Ru3PtAl4 (space group Pmmm)
functional: DFT-r2SCAN
real permittivity ε′ at 633 nm: 2.0
imaginary relative permittivity (2nk) at 633 nm: 9.8

Mo4Cr2Al3C3 (space group C2/c)
functional: DFT-r2SCAN
EFG tensor eigenvalue V_zz for Cr: 1.25 ×10²¹ V/m²
Cr-site field-gradient asymmetry parameter: 0.68
Cr NQCC (absolute value): 4.53 MHz
maximum chromium nuclear quadrupole resonance (NQR) frequency: 2.43 MHz

tetragonal In2S3
functional: DFT-HSE06
calculated SOC-corrected band gap: 1.87 eV
expt.: band gap 2.0 eV (beta, tetragonal, single crystal, optical absorption)

CaY2Zn3 (space group P4/mmm)
functional: DFT-r2SCAN
average volume of calcium atoms by Bader partitioning: 15.4 Å³
average volume of yttrium atoms by Bader partitioning: 17.7 Å³
average volume of zinc atoms by Bader partitioning: 29.5 Å³

MnAu4Ga (space group P-1)
functional: DFT-r2SCAN
average volume per atom: 17 Å3/atom

Mg30CdZnO32 (space group P4/mmm)
functional: DFT-HSE06
calculated VBM–CBM gap: 5.7 eV

Ir3Ga2B (space group Pmm2)
functional: DFT-r2SCAN
real permittivity ε′ at 633 nm: 1.5
imaginary relative permittivity (2nk) at 633 nm: 16

C12H9AgN4O3 (space group P-1)
functional: r2SCAN+rVV10
average volume per atom: 10 Å3/atom